Calculated properties

Bi2GaAlO6 (R3), Sn_Bi defect (site 1 of 2), 1 in every 8 substituted; r2SCAN meta-GGA; net spin magnetic moment per cell 1 μ_B; maximum local spin moment 0.155 μ_B
CsTlAgTiF6 (F-43m); SevenNet-l3i5 (machine-learned potential); formation enthalpy -2.5 eV per atom
Bi2SeTe2 (R3m), two-dimensional (2D) nanosheet, 2 ML; HSE06@PBE; calculated band gap E_g 0.9 eV; vs lab value: bulk Bi2SeTe2 (kawazulite, rhombohedral tetradymite-type, R-3m): band gap 0.28 eV (295 K, infrared transmission)
Al2B2PN3 (Pm); DFT (PBEsol); V/N 10 Å³/atom
TiReSi (P-62m), neutral Re_Si defect (6-fold site), 27 atoms per supercell, pure elements as reference; r2SCAN meta-GGA; E_form 3.9 eV
TiSiO4 (Cmmm), (100) surface, 9.5 Å film; rigid-ion Morse (force field); surface energy 2.0 J/m2
ordered Cd0.5Zn0.5Te(11-20) surface (P3m1), 4.4 Å thick film; PBE0@PBE; conduction band minimum below the vacuum level 2.6 eV
TiVAl2O6 (R-3), Hf_Ti defect, 1 in every 4 substituted; DFT (PBEsol); net spin magnetic moment per cell 12 μ_B; maximum local spin moment 2.217 μ_B
HfZrO4, (001) film, about 8 Å thick ({101} on the underlying tetragonal axes), with Se for the outermost O; RPBE; ionization energy 6.3 eV
In2GaAlSe6 (R3); DFT (PBEsol); unit-cell parameter a 6.687 Å; c lattice constant 17.91 Å; volumetric mass density 5.749 g/cm3; mean nearest-neighbour distance 2.585 Å; average distance d_avg from In to the 6 nearest atoms 2.745 Å
InAl3AsSb3 (R3m), Hg_In defect, 1 in every 4 substituted; r2SCAN meta-GGA; unit-cell parameter a 4.323 Å; c lattice constant 43.00 Å; average bond length at the dopant site (4 nearest neighbors) 2.758 Å; relative change in volume per atom -0.537 %
TiMoAl6 (C2/m), neutral V_Al defect (next to 8 Al, 2 Mo and 2 Ti), 24 atoms per supercell, pure elements as reference; r2SCAN+rVV10; E_form 2.0 eV